Simulation summary

| compound | space group | system | lab value | method | remark | magnetization M [μB/atom] |
|---|---|---|---|---|---|---|
| Mg2ScMoO6 | C2/m | - | - | DFT-LDA | doubtful | 0.08 |
| TaMnCo$_{6}$ | P4/mmm | same cell size and shape as TaMnRh$_{6}$ | - | DFT (PBEsol) | - | 1.35 |
| NiFe | R$\bar{3}$m | - | Fe0.5Ni0.5 (alloy, Fm-3m): saturation moment per atom = 1.65 μB (magnetisation) | HISS | - | 1.98 |
| NiCO$_{5}$ | P1 | +−+− spin arrangement | - | r2SCAN+rVV10 | - | 0.00 |
| Hf2TaTiO8 | C222 | - | - | LAK | - | 0.08 |
| EuPd$_{5}$ | P6/mmm | - | - | DFT (PBEsol) | - | 1.08 |
| V$_{3}$Mn$_{2}$ReCo$_{3}$Pt$_{3}$ | P$\bar{1}$ | ε$_{biax}$ = -0.75% in the (100) plane | - | r2SCAN meta-GGA | doubtful | 0.60 |
| VFeCoGa | P4$_{2}$22 | - | - | v2-sregTM | - | 0.25 |
| NiO | Fm-3m | - | - | rev-vdW-DF2+SOC | doubtful | 0.74 |
| Sc$_{3}$Zr$_{3}$MnSb$_{2}$ | P$\bar{6}$2m | under 1 GPa pressure | - | DFT (PBEsol) | - | 0.08 |
| Fe$_{4}$Cd$_{3}$Ge | P4/mmm | - | - | DFT-LDA | - | 0.86 |
| TiCo | Pm-3m | -3.6% uniaxial strain along [111], other dimensions held | - | PBEsol+SOC | doubtful | 0.30 |
| Sr$_{2}$CoIn$_{2}$O$_{6}$ | C2/m | - | - | OFR2 | - | 0.27 |
| Pt$_{5}$Co$_{2}$Sn | I4/mmm | - | - | HSE06 hybrid DFT | - | 0.62 |
| Ti2ZrMoSe8 | C2/m | +3% biaxial strain in the (100) plane, other dimensions held | - | HISS | - | 0.18 |
| Ti$_{3}$Cu$_{2}$In$_{3}$ | P$\bar{6}$2m | +1.6% biaxial strain parallel to (0001), zero out-of-plane strain | - | HSE06 hybrid DFT | - | 0.12 |
| Cr$_{2}$AlInSe$_{6}$ | Cm | ferromagnetically ordered | - | rev-vdW-DF2 | - | 0.60 |
| MnNi$_{2}$Al$_{4}$ | R$\bar{3}$m | - | - | DFT-LDA | - | 0.23 |
| Fe3Ni | Immm | at 8 GPa | - | PBEsol+SOC | - | 1.99 |
| CrCo2Ge | P4/mmm | +1.6% biaxial strain in the (110) plane, other dimensions held | - | OFR2 | - | 1.00 |
| RuGaH6 | R-3 | - | - | HSE03 | - | 0.12 |
| Nb$_{2}$Co$_{4}$Al$_{3}$ | P$\bar{3}$m1 | - | - | HSE06 hybrid DFT | - | 0.76 |
| Co$_{4}$Pt$_{3}$ | I4/mmm | - | - | r2SCAN+SOC | - | 1.25 |
| LaFeGa$_{3}$ | I4mm | - | - | MS-B86bl | - | 0.51 |